W3ReSe8 (space group P-6m2), at 4.5 GPa by rVV10 → cell length a 3.297 angstrom, lattice parameter c 25.19 angstrom, theoretical density 9.588 g/cc, mean nearest-neighbour distance 2.554 angstrom
MnS (space group I-4m2, tetragonal) by DFT (PBE) → cell length a 3.912 angstrom, lattice parameter c 5.378 angstrom, theoretical density 3.510 g/cc, mean nearest-neighbour distance 2.374 angstrom [lab value: MnS (α, cubic, Fm-3m): density 4 g/cm³ (298 K)]
SrLi$_{4}$CTe (space group R3m, rhombohedral), 3 GPa by DFT (PBE) → cell length a 4.150 angstrom, lattice parameter c 23.57 angstrom, theoretical density 3.613 g/cc, mean nearest-neighbour distance 2.399 angstrom, shortest Sr–neighbor distance in the first coordination shell 2.694 angstrom, longest center-to-vertex distance in the Sr coordination polyhedron 3.383 angstrom
B2 AgMg (space group Pm-3m) by DFT (PBE) → cell length a 3.333 angstrom, theoretical density 5.929 g/cc, mean nearest-neighbour distance 2.886 angstrom [lab value: a = 3.23 Å (diffraction), density 6.033 g/cm³ (beta', single crystal, 300 K)]
Ga$_{3}$Al$_{3}$N$_{5}$P (space group P3m1, trigonal) by DFT (PBE) → cell length a 3.267 angstrom, lattice parameter c 16.19 angstrom, theoretical density 4.340 g/cc, mean nearest-neighbour distance 1.976 angstrom
NbTe$_{4}$ (space group P4/mcc, tetragonal) by DFT (PBE) → cell length a 6.620 angstrom, lattice parameter c 6.936 angstrom, theoretical density 6.593 g/cc, mean nearest-neighbour distance 2.902 angstrom [lab value: a = 6.499, c = 6.837 Å (subcell of superstructure)]
In$_{8}$Te$_{3}$Se$_{3}$S$_{2}$ (space group Pm, monoclinic), under biaxial strain of -1% in the (001) plane by r²SCAN+D3(BJ) → cell length a 7.009 angstrom, b 4.063 angstrom, lattice parameter c 17.29 angstrom, theoretical density 5.404 g/cc, mean nearest-neighbour distance 2.656 angstrom, shortest Se–neighbor distance in the first coordination shell 2.653 angstrom
Hf$_{2}$SnSiO$_{8}$ (space group I-4m2, tetragonal) by DFT (PBE) → cell length a 6.747 angstrom, lattice parameter c 6.417 angstrom, theoretical density 7.183 g/cc, mean nearest-neighbour distance 1.852 angstrom
CuPt-ordered InGaAs$_{2}$, under biaxial strain of -1% in the (0001) plane by DFT (PBEsol) → cell length a 4.114 angstrom, lattice parameter c 20.54 angstrom, theoretical density 5.533 g/cc, mean nearest-neighbour distance 2.491 angstrom, shortest Ga–neighbor distance in the first coordination shell 2.445 angstrom, longest center-to-vertex distance in the Ga coordination polyhedron 2.497 angstrom
Se (space group P3$_{1}$21, trigonal), under biaxial strain of +1.5% in the (0001) plane by PBE+D3(BJ) → cell length a 4.120 angstrom, lattice parameter c 5.096 angstrom, theoretical density 5.250 g/cc, mean nearest-neighbour distance 2.437 angstrom, shortest Se–neighbor distance in the first coordination shell 2.437 angstrom, longest center-to-vertex distance in the Se coordination polyhedron 2.437 angstrom [lab value: unstrained Se (gray hexagonal, P3121): a = 4.366, c = 4.954 Å; unstrained Se (hexagonal (metallic), P3121): density 4.79 g/cm³]
FeBF5 (space group P4/n) by PBE+U → cell length a 6.630 angstrom, lattice parameter c 3.960 angstrom
Ge$_{2}$SSe (space group Pmn2$_{1}$, orthorhombic) by rVV10 → cell length a 3.834 angstrom, b 10.99 angstrom, lattice parameter c 4.478 angstrom, theoretical density 4.512 g/cc, mean nearest-neighbour distance 2.540 angstrom, shortest S–neighbor distance in the first coordination shell 2.475 angstrom
SnGe$_{3}$Se$_{4}$ (space group Pm, monoclinic), uniaxial [010] strain of -2.4% by rev-vdW-DF2 → cell length a 4.519 angstrom, b 3.868 angstrom, lattice parameter c 11.19 angstrom, theoretical density 5.540 g/cc, mean nearest-neighbour distance 2.611 angstrom, shortest Ge–neighbor distance in the first coordination shell 2.573 angstrom
Fe$_{9}$Pt$_{2}$Pd (space group P4/mmm, tetragonal) by DFT (PBE) → cell length a 3.708 angstrom, lattice parameter c 11.36 angstrom, theoretical density 10.63 g/cc, mean nearest-neighbour distance 2.622 angstrom
HfWCSi (space group R3m, rhombohedral), uniaxial [1-100] strain of +2% by DFT (PBEsol) → cell length a 3.237 angstrom, lattice parameter c 18.85 angstrom, theoretical density 11.86 g/cc, mean nearest-neighbour distance 2.276 angstrom, shortest Si–neighbor distance in the first coordination shell 2.601 angstrom, longest center-to-vertex distance in the Si coordination polyhedron 2.838 angstrom
MnCuZnAl (space group P4mm, tetragonal), 8 GPa by DFT (PBE) → cell length a 2.720 angstrom, lattice parameter c 6.744 angstrom, theoretical density 7.019 g/cc, mean nearest-neighbour distance 2.548 angstrom